{"formula": "AlIr₂Sc₄", "sg": "R3̄m, No. 166", "xc": "r²SCAN", "reflectance (450 nm) [%]": 38, "reflectance (550 nm) [%]": 44, "reflectance (633 nm) [%]": 42, "reflectance (650 nm) [%]": 43}
{"formula": "Hf₂ZnNa₂Se₆", "sg": "C2/m, No. 12", "xc": "r²SCAN+rVV10", "formation energy [eV/atom]": -1.34}
{"formula": "GdTiO3Cl", "sg": "C2/m", "xc": "r²SCAN shifted to the HSE06 gap", "refractive index at long wavelengths": 2.03, "electronic permittivity": 4.14, "refractive index at 589 nm": 2.08, "birefringence at long wavelengths": 0.048, "birefringence at 589 nm": 0.054, "Abbe number": 31}
{"formula": "NbTe₂ (niobium ditelluride)", "sg": "Fmm2, No. 42", "xc": "r²SCAN+rVV10", "calculated band gap [eV]": 0.00, "experiment": "NbTe2 (C2/m): band gap = 0 eV (a metal, no gap)"}
{"formula": "Cr4GaC2P", "sg": "P-6m2", "xc": "r²SCAN", "magnetic moment [μB/atom]": 0.02}
{"formula": "Al₃Ga₄AuBa₂", "sg": "P4̄m2, No. 115", "xc": "r²SCAN", "reflectance (450 nm) [%]": 57, "reflectance (550 nm) [%]": 59, "reflectance (633 nm) [%]": 55, "reflectance (650 nm) [%]": 55}
{"formula": "GaCoLa₄", "sg": "C2/c, No. 15", "xc": "r²SCAN", "electrons per atom (filled shells, Ga 4s)": 1.2, "band centre from the Fermi level (filled shells, Ga 4s) [eV]": -5.80, "electrons per atom (filled shells, Ga 4p)": 2.1, "band centre from the Fermi level (filled shells, Ga 4p) [eV]": -1.20}
{"formula": "In₂W₃O₁₂ (indium tungstate)", "sg": "Pbcn, No. 60", "xc": "r²SCAN", "hydrostatic bulk modulus [GPa]": 29.1}
{"formula": "indium antimonide-IV", "sg": "Cmcm, No. 63", "xc": "r²SCAN+rVV10", "interband ε2 (3 eV)": 14, "interband ε2 (5 eV)": 4.6}
{"formula": "1T-zirconium disulfide", "sg": "P3̄m1, No. 164", "xc": "HSE", "calculated least direct gap [eV]": 2.39, "calculated band gap with spin-orbit coupling [eV]": 1.67, "experiment": "band gap = 1.68 eV (1T)"}
{"formula": "Ni₄LaAs₃", "sg": "P4/mmm, No. 123", "xc": "r²SCAN", "electrons per atom (filled shells, La 5d)": 2.2, "electrons per atom (filled shells, La 4f)": 0.2, "band centre from the Fermi level (filled shells, La 4f) [eV]": -1.99, "electrons per atom (filled shells, Ni 3d)": 8.9, "band centre from the Fermi level (filled shells, Ni 3d) [eV]": -2.04, "electrons per atom (filled shells, As 4s)": 1.6}
{"formula": "Zr₂MnK₂Te₆", "sg": "C2/m, No. 12", "xc": "r²SCAN+rVV10", "sizes of spin moments (with spin-orbit coupling, Mn) [μB]": 4.43}